r2SCAN run on Ga4B2As3Sb3 in P3m1 finished: volume = 23 Å³ per atom
optB88-vdW run on SnTiTe4 in P2/m, at 1.5 GPa finished: volume = 30 Å³ per atom
MS1 run on Hf3C in Immm finished: volume = 18 Å³ per atom
PBEsol run on hcp Cd, under uniaxial strain of -1.5% in the [11-20] direction finished: volume = 21 Å³ per atom; vs expt.: unstrained Cd (P63/mmc): volume 21.59 Å³/atom (diffraction)
vdW-DF2 run on CaF2-type NiSi2 finished: volume = 15 Å³ per atom; vs expt.: volume 13.17 Å³/atom (diffraction)
MACE-MPA-0 (machine-learned potential) run on CaMgAgAuZn in C2221 finished: volume = 22 Å³ per atom
r2SCAN run on YTeF in Cmcm finished: volume = 25 Å³ per atom
r2SCAN+D3(BJ) run on SbSeCl in P3m1 finished: volume = 28 Å³ per atom
PET-OMat-S (machine-learned potential) run on GaSbS2 in P2/c finished: volume = 22 Å³ per atom
HSE06 run on NaCl-type MgSe finished: volume = 20 Å³ per atom
PBEsol run on LaYSeTe in R3m finished: volume = 28 Å³ per atom
r2SCAN run on ZrSiO4 in P4/nbm finished: volume = 10 Å³ per atom; vs expt.: ZrSiO4 (I41/amd): volume 10.90 Å³/atom (diffraction)
PET-MAD-S 1.6 (machine-learned potential) run on YMgLaAg in F-43m finished: volume = 27 Å³ per atom
rSCAN run on Ta4ZnGeC2 in P-6m2 finished: volume = 14 Å³ per atom
PET-OMAD-S+D3(BJ) (machine-learned potential) run on rutile GeO2 in P42/mnm, under uniaxial strain of +1.6% in the [110] direction finished: volume = 9 Å³ per atom; vs expt.: unstrained GeO2 (P42/mnm): volume 9.22 Å³/atom (diffraction)
rMS-RPBEl run on WP2 in C2/m, biaxial ε_∥ = +3%, (100) plane finished: volume = 15 Å³ per atom; vs expt.: unstrained WP2 (C2/m): volume 14.60 Å³/atom (diffraction)
PBEsol run on In3AlSbAs3 in Pmm2 finished: volume = 28 Å³ per atom
r2SCAN run on VW3 in Immm finished: volume = 15 Å³ per atom
optB86b-vdW run on Ta2Mo in Fmmm finished: volume = 17 Å³ per atom
LDA run on ZrTaN2 in P-3m1 finished: volume = 11 Å³ per atom
PBEsol run on Ti2InC in P63/mmc, -1.5% uniaxial strain along [0001] finished: volume = 15 Å³ per atom
PBEsol run on CaPtZn2 in P4/mmm finished: volume = 17 Å³ per atom
HSE06 run on MgZrIrRh in F-43m finished: volume = 16 Å³ per atom
r2SCAN+D3(BJ) run on BSe in R-3m, +1% biaxial strain in the (0001) plane finished: volume = 16 Å³ per atom